When the (001) surface of Ba3Sr9Bi4I4Br8 (space group P4/mmm) is calculated with r²SCAN, the γ_surf is 0.2 J m-2.
We ran HSE06 on LaSr4AsSe4 (space group I4/m) and found that its calculated Eg is 1.6 eV.
We ran r²SCAN on Mo15ErC8 (space group Cm) and found that its K0 is 271 GPa.
We ran r²SCAN on Hf3SiO8 (space group P-43m) and found that its ρ is 9.20 g cm⁻³, its formation energy ΔEcp relative to the most competing phases is 69 meV per atom and its cohesion energy is 7.43 eV per atom.
We ran r2SCAN+U+rVV10 on PbFe7(SO4)8(OH)7·H2O (space group P1) and found that its K0 is 65 GPa.
We ran G₀W₀@r2SCAN on Rh (space group Fm-3m) (start: r²SCAN) and found that its hot-electron lifetime at 2 eV (G0W0) is 3.4 fs, its λ_IMFP of electrons at an energy of 2 eV (G0W0) is 4.8 nm, its hot-hole lifetime at 2 eV (G0W0) is 2.9 fs, its inelastic mean free path (IMFP) of 2 eV holes from G₀W₀ is 1.7 nm and its λ_IMFP of electrons at an energy of 5 eV (G0W0) is 2.4 nm.
When the Fe5MgO9(012) surface (space group P-1) (on: anion) is calculated with r2SCAN+U, the E_ads(H) on an anion is -2.32 eV.
We ran r2SCAN+D4 on the ScSeCl(001) surface (space group Pmmn) and found that its γ_surf is 0.1 J m-2.
We ran r²SCAN on LiNbO2 (space group P-6m2) and found that its K0 is 165 GPa.
When Co2FeTi (space group Fm-3m) is calculated with r²SCAN, the maximum magnetic moment on an individual atom is 3.17 μB, the net magnetization is 1.35 T, the magnitude of the spin polarization at the Fermi level is 56 % and the ferromagnetic stabilization energy relative to the lowest competing magnetic order is 168 meV per magnetic atom.
When Ba2InBi2F (space group P42/mcm) is calculated with r2SCAN+rVV10, the K0 is 35 GPa.
When the (001) surface of Ag2CdSiSe3S (space group Cm) is calculated with r2SCAN+rVV10, the semilocal EA is 4.10 eV and the VBM depth below vacuum (semi-local functional) is 5.07 eV.
When Cu3S2 (space group R32) is calculated with r²SCAN, the atomic volume is 15 Å³ per atom.
When Be2LiBO4 (space group Pmn2_1) is calculated with HSE06, the atomic volume is 7 Å³ per atom.
We ran r²SCAN on Ca2SnGeS4 (space group Cm) and found that its net magnetic moment μ is 0.0 Bohr magnetons per atom.
When the Pd35Hf7Te12(010) surface (space group C2/m) is calculated with RPBE, the DFT-RPBE adsorption energy E_ads of H is -0.16 eV.
When Al3BC3 (space group P6_3/mmc) is calculated with HSE06+D3, the calculated Eg is 2.6 eV.
We ran r²SCAN on rock salt NbC and found that its atomic volume is 11 Å³ per atom. In the lab, it shows a volume of 11.16 Å³/atom (diffraction).
When the BeNiTa(001) surface (space group P4/nmm) is calculated with r²SCAN, the γ_surf is 2.6 J m-2.
We ran r²SCAN on the (114) surface of Ac5Ni6Rh4B10C5 (space group I4/mmm) (no spin) and found that its γ_surf is 1.4 J m-2.
We ran HSE06 on ZnCu8Ca7O16 (space group Pmm2) and found that its net magnetic moment μ is 0.2 Bohr magnetons per atom.
We ran r2SCAN+rVV10 on the In5Mg4(010) surface (space group Cmmm) and found that its γ_surf is 0.7 J m-2.
When BiMn5 (space group P4/nmm) is calculated with r²SCAN (remark: the magnetic order is undecided), the maximum magnetic moment on an individual atom is 3.94 μB, the net magnetization is 0.00 T, the magnitude of the spin polarization at the Fermi level is 0.00 % and the ferromagnetic stabilization energy relative to the lowest competing magnetic order is -240 meV per magnetic atom.
We ran vdW-DF-cx on ThTe3 (space group P2_1/m) and found that its formation energy from the elements is -0.9 eV per atom.
We ran r²SCAN on Nd2O2S (space group P-3m1) (remark: 4f moments left out) and found that its net magnetic moment μ is 0.0 Bohr magnetons per atom.
We ran r2SCAN+rVV10 on Sr16Ge3As2Te7 (space group P1) and found that its net magnetic moment μ is 0.0 Bohr magnetons per atom.
We ran GGA-PBEsol on Sc2C (space group P-3m1) and found that its ρ is 3.21 g cm⁻³, its formation energy ΔEcp relative to the most competing phases is 35 meV per atom and its N(EF) is 0.98 per eV per atom.
When the C4N4S3(110) surface (space group Pbcn) is calculated with r2SCAN+rVV10, the γ_surf is 0.1 J m-2.
When N2O3 (space group P-42_1m) is calculated with r2SCAN+rVV10, the atomic volume is 18 Å³ per atom. In the lab, N2O3 (P212121) shows a volume of 14.18 Å³/atom (diffraction).
When Pd6SrNaSi (space group F-43m) is calculated with r²SCAN, the atomic volume is 18 Å³ per atom.
We ran GLLB-SC on BiTlS2 (space group R-3m) and found that its electronic band gap (DFT, GLLB-SC) is 1.14 eV. In experiments on BiTlS2 (R-3m), the band gap is 0.4 eV.
When Fe6Y17SbO36 (space group P1) is calculated with r2SCANh, the calculated band gap with SOC is 2.44 eV, the ρ is 5.28 g cm⁻³ and the formation energy ΔEcp relative to the most competing phases is 39 meV per atom.